Calculated properties

formula; symmetry; case; theory; result; experiment
Rb5AuO2Te; P4/mmm; -; HSEsol; calculated lowest direct band-gap energy E_dir 2.450 eV; -
zinc-blende InP; F-43m; -2.25% biaxial strain in the (110) plane, other dimensions held; LDA (VWN); calculated lowest direct band-gap energy E_dir 0.534 eV; unstrained InP (F-43m): band gap 1.35 eV (300 K)
tetragonal Cs2RbTeH; #123; -; HSE06; calculated lowest direct band-gap energy E_dir 2.883 eV; -
chalcopyrite ZnSnN2; I-42d; at 7.5 GPa; GW (G₀W₀@r2SCAN); calculated lowest direct band-gap energy E_dir 1.118 eV; -
monoclinic Ga2Te3 (gallium(III) telluride); #9; -; HSE06; calculated lowest direct band-gap energy E_dir 1.456 eV; -
CaGeI4; C2/m; -; RS-DDH; calculated lowest direct band-gap energy E_dir 3.571 eV; -
tetragonal Hg4MgSTe4; #119; at 3 GPa; HISS+SOC; calculated lowest direct band-gap energy E_dir 0.750 eV; -
monoclinic ZrBa2Li2S5; #12; (001) biaxial strain, ε = -1%; evGW0@r2SCAN; calculated lowest direct band-gap energy E_dir 2.862 eV; -
BeZn4SeTe4; Imm2; +1.5% biaxial strain in the (100) plane; r2SCAN+D3(BJ); calculated lowest direct band-gap energy E_dir 1.744 eV; -
tetragonal Ga3BN2P2; #115; at the lattice parameters of Al3BN2P2; r2SCAN; calculated lowest direct band-gap energy E_dir 0.668 eV; -
half-Heusler HfPtGe; F-43m; +3.6% uniaxial strain along [001]; LDA; calculated lowest direct band-gap energy E_dir 1.234 eV; -
tetragonal AlN (aluminum nitride); #136; -1.5% strain applied along the [110] axis; HSE06; calculated lowest direct band-gap energy E_dir 5.296 eV; AlN (F-43m): smallest direct gap 5.93 eV (film, spectroscopic ellipsometry)
γ-InSe; R3m; -; HSE06+D3; calculated lowest direct band-gap energy E_dir 1.219 eV; smallest direct gap 1.35 eV (rhombohedral)
monoclinic YInLi2Se4; #10; -; HSE06; calculated lowest direct band-gap energy E_dir 1.675 eV; -
orthorhombic RhAsS; #29; -; DD-RSH-CAM+SOC; calculated lowest direct band-gap energy E_dir 2.164 eV; -
orthorhombic Cu2SiS3; #44; (010) biaxial strain, ε = -0.75%; r2SCAN; calculated lowest direct band-gap energy E_dir 0.508 eV; unstrained Cu2SiS3 (Cc): band gap 2.56 eV (powder)
monoclinic ZnPb5S5Te; #8; -; HSE06; "calculated lowest direct band-gap energy E_dir 1.598 eV; hole effective mass mh* harmonically averaged over directions 0.327 m0"; -
CsRbLi2Hg2Te4; Cmm2; -; RS-DDH; calculated lowest direct band-gap energy E_dir 2.869 eV; -
rhombohedral BaCO3 (barium carbonate); #155; at the lattice parameters of SrCO3; HSE06; calculated lowest direct band-gap energy E_dir 6.502 eV; -
rhombohedral PbZnF6; #148; [1-100] axis strained by +3%, remaining dimensions unchanged; WC; calculated lowest direct band-gap energy E_dir 2.081 eV; -
monoclinic ScSbO4; #14; -; r2SCAN; calculated lowest direct band-gap energy E_dir 2.905 eV; -
In2O3; R-3; +2.25% shear strain between [11-20] and [1-100]; rev-vdW-DF2; calculated lowest direct band-gap energy E_dir 1.198 eV; unstrained In2O3 (Ia-3): band gap 2.7 eV
hafnon (hafnium silicate); -; -; r2SCAN+D3(BJ); calculated lowest direct band-gap energy E_dir 6.404 eV; -
tetragonal BaLiAs; #129; -; r2SCAN; calculated lowest direct band-gap energy E_dir 0.559 eV; -